DFT results

- beta-MoSi2: DFT-r2SCAN enthalpy of formation -0.44 eV/atom [experimental value: MoSi2 (I4/mmm): formation enthalpy -132 kJ/mol (298 K, Knudsen effusion)]
- cubic Ba2EuO6Ta (Fm-3m): DFT-r2SCAN enthalpy of formation -3.26 eV/atom
- trigonal Co3CrLi4O8 (P3m1): r2SCAN+U maximum local moment m_max 2.37 Bohr magnetons, μ0M 0.00 T, energy change from FM to the most stable non-FM ordering -102 meV per magnetic atom
- tetragonal HfLiO4Sc (I-4m2): PBEsol, harmonic minimum PBEsol ω_opt at Γ (< 0 if imaginary) 159 cm⁻¹, highest Γ-point phonon frequency without LO-TO splitting (PBEsol) 577 cm⁻¹, lowest cell-doubling zone-boundary phonon frequency from PBEsol (imaginary frequencies given as negative) 72 cm⁻¹, PBEsol frequency of the most unstable phonon mode (negative, or 0 if no mode is unstable) 0 cm⁻¹, maximum phonon frequency (PBEsol) 782 cm⁻¹, PBEsol mean phonon frequency ⟨ω⟩ 355 cm⁻¹
- CoPt3 (P63/mmc): DFT-PBE maximum local moment m_max 2.04 Bohr magnetons, μ0M 0.60 T, magnitude of the spin polarization at the Fermi level 42 %, energy change from FM to the most stable non-FM ordering 50 meV per magnetic atom [experimental value: CoPt3 (L1_2 ordered, Pm-3m): ordered moment 1.64 μB (for Co, bulk, chemically ordered, polarized neutron scattering); CoPt3 (Pm-3m): saturation magnetisation 0.377 T]
- hexagonal Ba3MnS5 (P63/m): DFT-r2SCAN enthalpy of formation -1.85 eV/atom
- orthorhombic AlLi3S3 (C2221): r2SCAN+rVV10 mass density 1.93 g/cm^3, energy relative to competing phases 53 meV per atom, atomization energy per atom 3.98 eV/atom
- Zr4BeC4 (P3m1): DFT-r2SCAN mass density 6.36 g/cm^3, energy relative to competing phases 32 meV per atom, atomization energy per atom 7.21 eV/atom, Fermi-level density of states 0.16 per eV per atom
- tetragonal BaF4Pd (I4/mcm): DFT-HSE06 computed smallest valence-to-conduction band separation at the same k-point 3.80 eV
- distorted infinite-layer CaFeO2: r2SCAN linear response, mean field mean-field Néel temperature T_N from linear-response theory 579 K
- orthorhombic GePtY (Imm2): DFT-r2SCAN enthalpy of formation -1.24 eV/atom
- tetragonal ClKO4 (I41/a): DFT-HSE06 computed band-gap energy 7.52 eV [experimental value: ClKO4 (Pnma): band gap 6.0 eV (approximate value)]
- CsCrF4 (Cmcm): r2SCAN+U mass density 3.79 g/cm^3, energy relative to competing phases 49 meV per atom
- tetragonal Cl3OW (P-421m): DFT-r2SCAN enthalpy of formation -1.44 eV/atom [experimental value: Cl3OW (phase not stated): formation enthalpy -694.1 kJ/mol (single crystal)]
- tetragonal CsO2Tl (I-42d): r2SCAN+rVV10 average volume per atom 21.3 Å^3/atom
- tetragonal Pt2Zr3 (P42/mnm): DFT-r2SCAN magnetic moment 0.00 μB per atom
- orthorhombic GaGd3S6 (Cmc21): DFT-PBE magnetic moment 0.00 μB per atom
- cubic Co5S4 (P-43m): DFT-r2SCAN enthalpy of formation -0.32 eV/atom
- hexagonal Ba2PbRh3 (P63/mmc): DFT-r2SCAN enthalpy of formation -0.23 eV/atom
- Ca2Sn2Si3O12 (I41/acd), compare: mixture: RPBE against the same mixture RPBE energy relative to the mixture of competing phases 58 meV per atom
- tetragonal AlNaS2 (I4/mcm): r2SCANh magnetic moment 0.00 μB per atom
- tetragonal Au5Fr4Rb (P4/m): HSEsol average volume per atom 37.8 Å^3/atom
- monoclinic Bi2Li8O7 (Cm), pH: 7: a Pourbaix diagram (r2SCAN, with tabulated energies of ions and oxides) Pourbaix decomposition energy at pH 7 and 1.23 V 0.61 eV/atom, mole fraction of constituent elements other than O and H leached or evolved as gas at 1.23 V, pH 7 80 %, V(O-containing solid products)/V(parent) at pH 7, E = 1.23 V 0.4
- Na4Li11Nb5O20 (I-4): DFT-HSE06 mass density 3.24 g/cm^3